Calculated properties

Crystal & Space group & System & Functional & Remark & Result & observed \\
\hline
CoPd$_{3}$Bi$_{8}$ & P2/m & - & r²SCAN+rVV10 & - & shear modulus 25 GPa; Young's modulus E 69 GPa & - \\
Y$_{3}$RuCu$_{2}$ & P-3m1 & - & DFT (r2SCAN) & - & bulk modulus B 88 GPa & - \\
InSb2Se3 & P-3m1 & - & hybrid DFT (HSE06) & - & magnetic moment 0.00 μB/atom & - \\
Li$_{2}$ZnSiO$_{4}$ & Pmn2$_{1}$ & - & DFT (r2SCAN) & - & shear modulus 53 GPa; Young's modulus E 135 GPa & - \\
Hf$_{3}$MoZn$_{2}$ & P-3m1 & - & DFT (r2SCAN) & - & electron-phonon resistivity at 300 K 50.7 μΩ cm & - \\
struvite-type TlMgAsO$_{4}$·6H$_{2}$O & - & - & r²SCAN+rVV10 & - & volume per atom 9.6 Å³ per atom & - \\
SrV$_{2}$O$_{5}$ & Pmmn & - & Meep, on r²SCAN+U with the gap of HSE06 & - & wire grid polarizer contrast ratio at 193 nm 16.8 dB; optical transmission through the wire-grid polarizer (WGP) at 193 nm 28 % & - \\
LaCrSe$_{3}$ & Pnma & - & Boltzmann equation in r²SCAN & - & off-diagonal share of κ$_{lat}$ at 300 K with the r2SCAN meta-GGA 5.97 %; mean relative phonon linewidth at 300 K (r2SCAN) 1.0 % & - \\
Mg$_{2}$ZrCu & I4/mmm & - & Meep, on r²SCAN & - & image contrast of the mask's dense lines 92.3 %; mask-induced best-focus difference between two pitches 15.4 nm & - \\
Hf$_{6}$N & P-31m & - & DFT (r2SCAN) & - & Drude plasma frequency calculated with r2SCAN 2.42 eV; r2SCAN resistivity of a square wire of width 8 nm at 300 K 72.9 μΩ cm; phonon-limited resistivity at 77 K from the Ziman formula (r2SCAN) 15.21 μΩ cm; r2SCAN Drude scattering time τ at 300 K 9.8 fs; phonon-limited temperature coefficient of resistivity α (r2SCAN, 300 K) 0.357 % per K; ratio of the largest to the smallest principal resistivity 1.87 & - \\
Ti$_{5}$As$_{3}$ & Pnma & - & DFT (r2SCAN) & - & current spin polarization P (majority minus minority) 0.00 %; smallest principal plasma frequency 1.62 eV; largest principal plasma frequency 1.64 eV; resistivity scaling figure of merit ρ$_{0}$ × λ 30.1 10⁻¹⁶ Ω m²; minimum ρλ over the transport axes 28.1 10⁻¹⁶ Ω m²; product of bulk resistivity and mean free path along the least favourable axis 31.8 10⁻¹⁶ Ω m² & - \\
BiSiTe$_{3}$ & P-31m & - & r²SCAN+rVV10 & - & r2SCAN-BTE phonon thermal conductivity at 300 K, maximised over all directions 2.96 W/m-K & - \\
Te$_{2}$O$_{5}$ & P2$_{1}$ & - & DFT (r2SCAN) & - & shear modulus 45 GPa; Young's modulus E 105 GPa & - \\
ThOS & P4/nmm & - & DFT (r2SCAN) & - & shear modulus 68 GPa; Young's modulus E 177 GPa & - \\
Sr$_{2}$LuRuO$_{6}$ & P2$_{1}$/c & - & DFT (r2SCAN) & - & TDDFT absorption depth at 30.4 nm 10.8 nm; TDDFT absorption depth at 58.4 nm 10.7 nm; TDDFT reflectance at 30.4 nm 2.81 %; TDDFT reflectance at 58.4 nm 4.34 % & - \\
CaSb$_{2}$Te$_{4}$ & R-3m & - & HSE06+D3 & - & volume per atom 30.6 Å³ per atom & - \\
Cd$_{2}$ZnSe$_{3}$ & Cc & - & hybrid DFT (HSE06) & - & calculated E$_{g}$ 1.75 eV & Cd2ZnSe3 (alloy, P63mc): band gap = 1.99 eV (295 K, photoluminescence) \\
Lu2ZrO5 & Cmcm & (110) surface & DFT (r2SCAN) & - & ionization potential (IP) 5.73 eV & - \\
Fe2B2O5 & P-1 & - & r²SCAN+U & - & bulk modulus B 130 GPa & - \\
MnCd(221) slab & Pm-3m & - & DFT (r2SCAN) & perhaps lowered by a distortion & E$_{surf}$ 1.14 J m-2 & - \\
Gd$_{3}$AlO$_{6}$ & Cmc2$_{1}$ & U: 5, valence: 3 & r²SCAN+U, with Gd³⁺ and U = 5 eV & - & energy position of the topmost occupied 4f state from r²SCAN+U -4.7 eV; position of the lowest unoccupied 4f level (r2SCAN+U) 6.9 eV & - \\
dhcp Pr & P63/mmc & - & r²SCAN, with independent particles & - & film extinction coefficient at 193 nm 1.33; 193 nm refractive index (RI) of the film 0.65; thickness needed to block 193 nm light to OD 3 88 nm & - \\
Mg$_{2}$RhGe & P6$_{3}$/mmc & - & G0W0@r²SCAN & - & inelastic lifetime τ of 2 eV electrons in the G0W0 approximation 10.41 fs; inelastic mean free path (IMFP) of 2 eV electrons from G₀W₀ 6.5 nm; inelastic mean free path (IMFP) of 5 eV electrons from G₀W₀ 1.9 nm; hot-hole lifetime at 2 eV (G0W0) 7.4 fs; G0W0 hole inelastic mean free path at 2 eV 1.9 nm & - \\
MgZnS$_{2}$ & Pna2$_{1}$ & - & hybrid DFT (HSE06) & - & calculated direct gap E$_{g}$^dir 4.09 eV & - \\
Sb$_{2}$S & P-3m1 & - & rev-vdW-DF2 & - & calculated E$_{g}$ 0.00 eV & - \\
La$_{5}$B$_{2}$O$_{2}$N$_{4}$ & C2/m & - & DFT (r2SCAN) & - & bulk modulus B 136 GPa & - \\
ZnAlON & Pca2$_{1}$ & - & HSEsol & - & calculated E$_{g}$ 3.69 eV & - \\
Mg$_{4}$Te$_{3}$Se(010) slab & Pmn2$_{1}$ & - & r²SCAN+rVV10 & - & ionization potential (IP) 5.96 eV & - \\
Zr$_{3}$O$_{2}$(10-11) slab & R-3c & - & DFT (r2SCAN) & - & E$_{surf}$ 1.77 J m-2 & - \\
Ag$_{2}$InGaSe$_{4}$ & I-42m & - & hybrid DFT (HSE06) & - & calculated direct gap E$_{g}$^dir 0.81 eV & AgGa0.5In0.5Se2 (alloy, I-42d): band gap = 1.4 eV (optical transmission edge) \\
wurtz-kesterite Ag$_{2}$ZnSiS$_{4}$ & - & - & hybrid DFT (HSE06) & - & calculated E$_{g}$ 2.93 eV & optical gap = 3.28 eV \\
Sr$_{2}$Al$_{6}$O$_{11}$ & Pnnm & - & r²SCAN0 & - & calculated E$_{g}$ 7.18 eV & - \\